Compound & Symmetry & System & Functional & Remark & Theoretical band gap E$_g$ [eV] & experiment \\
\hline
NbO$_4$Sc & C2/m, monoclinic & - & HSE06 hybrid DFT & - & 4.9 & NbO4Sc (P2/c): optical gap = 4.8 eV (from a fit with excitons, not a Tauc plot, at room temperature, by diffuse reflectance, on a powder) \\
KPt$_2$S$_3$ & R$\bar{3}$m, rhombohedral & - & HSE06 hybrid DFT & - & 2.1 & - \\
Hf3Co2In3 & P-62m & - & r2SCAN meta-GGA & - & 0.0 & - \\
Mn$_2$O$_6$Sr$_3$ & I4/mmm, tetragonal & - & r2SCAN meta-GGA & - & 0.8 & - \\
La11Y12SbO24(O2)12 & Cm & - & HSE06 hybrid DFT & - & 4.5 & - \\
GeNi$_{27}$Si$_{26}$ & Pm$\bar{3}$m, cubic & - & r2SCAN meta-GGA & - & 0.0 & - \\
BiO$_3$Tl & R3c, rhombohedral & - & r2SCAN meta-GGA & - & 2.0 & - \\
LiO$_8$Se$_2$Y & I$\bar{4}$, tetragonal & - & HSE06 hybrid DFT & - & 5.7 & - \\
Cu$_2$Ga$_2$S$_3$Te & C2, monoclinic & - & r²SCAN+rVV10 & - & 1.0 & - \\
B33 PtZr & - & - & r2SCAN meta-GGA & - & 0.0 & band gap = 0 eV (a metal, no gap) \\
KBaVO4 & Pnma & - & DD-r²SCANH with spin-orbit coupling & - & 7.3 & - \\
AgPmSb$_2$ & P4/nmm, tetragonal & - & r²SCAN+rVV10 & 4f levels left out & 0.0 & - \\
YAP (AlO$_3$Y) & - & - & DD-r²SCANH with spin-orbit coupling & - & 8.6 & - \\
Ca$_3$LiO$_6$Ru & R$\bar{3}$c, rhombohedral & - & HSE06 hybrid DFT & - & 2.9 & - \\
Sr7Cu44As23 & Fm-3m & - & r2SCAN meta-GGA & - & 0.0 & - \\
MnN$_{16}$Pt$_7$ & R$\bar{3}$, rhombohedral & - & HSE06 hybrid DFT & - & 1.2 & - \\
ordered Sr$_{0.75}$Ca$_{0.25}$S & Cmmm, orthorhombic & - & HSE06 hybrid DFT & - & 3.4 & - \\
BCsO$_2$ & R$\bar{3}$c, rhombohedral & - & HSE06 hybrid DFT & - & 5.5 & - \\
Ho$_2$O$_7$Ti$_2$ & Fd$\bar{3}$m, cubic & - & DD-r²SCANH & 4f levels left out & 5.0 & - \\
GeO$_5$Sr$_3$ & I4cm, tetragonal & - & r²SCANh & - & 4.4 & - \\
K$_2$O$_4$W & C2/m, monoclinic & - & HSE06 hybrid DFT & - & 6.3 & - \\
Hf$_8$O$_{48}$RuTi$_{15}$ & P1, triclinic & - & HSE06 hybrid DFT & - & 2.4 & - \\
O$_5$V$_2$ & Pnma, orthorhombic & - & HSE06 hybrid DFT & - & 3.6 & O5V2 (Pmmn): optical gap = 2.31 eV (powder, diffuse reflectance) \\
AlKO$_2$ & Fd$\bar{3}$m, cubic & - & DD-r²SCANH & - & 7.0 & - \\
CdCs$_2$Pt$_2$ & R$\bar{3}$m, rhombohedral & - & r²SCAN+rVV10 & - & 0.0 & - \\
CdHg$_4$Se$_4$Te & I$\bar{4}$m2, tetragonal & - & HSE06 hybrid DFT & - & 0.0 & - \\
CoCrSi & Pnma, orthorhombic & - & r2SCAN meta-GGA & - & 0.4 & - \\
Cu2Al2Te3S & C2 & - & HSE06 hybrid DFT & - & 2.0 & - \\
Cl$_2$Ga & Pnna, orthorhombic & NM calculation & r²SCAN+rVV10 & - & 3.9 & - \\
As$_4$CdPb$_2$Zn & I$\bar{4}$, tetragonal & - & HSE06 hybrid DFT & - & 0.0 & - \\
Ru$_5$Si$_4$Zn & P4/mmm, tetragonal & - & r2SCAN meta-GGA & - & 0.0 & - \\
Mg$_3$Se$_2$Te & Cc, monoclinic & - & DD-r²SCANH with spin-orbit coupling & - & 4.0 & - \\